First-principles data

1. W2TiMoS8 in P3m1, No. 156, point defect H_i[0], 48-atom simulation cell, with respect to the elemental phases: vdW-DF3-opt1 (remark: doubtful: it includes the strain energy of another functional's geometry) E_form 0.0 eV
2. Ba2In2O5(001) in C2/m, No. 12, film thickness 11.9 Å: r2SCAN+D3(BJ)-ATM ionization potential (IP) 4.9 eV
3. Sn2SO3 in R-3m, No. 166: r²SCAN ρ 5.309 g/cc, average distance from each atom to its closest neighbor 2.178 Å, a-axis length 6.727 Å, unit-cell edge length c 15.20 Å, average bond length from S to its 3 closest atoms 2.531 Å, average bond length from O to its 3 closest atoms 2.114 Å
4. A-type Lu2O3 in P-3m1: HSE06 bulk elastic modulus 162 GPa [experiment: Lu2O3 (Ia-3): bulk modulus 161 GPa (powder, sonic resonance)]
5. Sn2PtS3Se3 in P3m1, No. 156: PBEsol+D3(BJ) (remark: doubtful: it relaxed to a cell whose proportions differ from the given one's by over 8%) computed E_LUMO − E_HOMO 0.000 eV
6. beta-Mn3Al9Si, point defect Cr_Mn, 1 out of 6: LDA (remark: doubtful: the moment doesn't fit the electron count, so bands are partly filled on this k-mesh) net μ_spin per cell 3.592 Bohr magnetons, highest spin moment of any atom 1.043 Bohr magnetons
7. RbNbCl6(11-20) in R-3m, No. 166, film thickness 19.2 Å: r2SCAN+rVV10 CBM depth below vacuum 5.3 eV
8. SrRh2O6 in P-31m, neutral O interstitial, 27-atom cell, from the pure elements: PBEsol (remark: doubtful) E_form 0.6 eV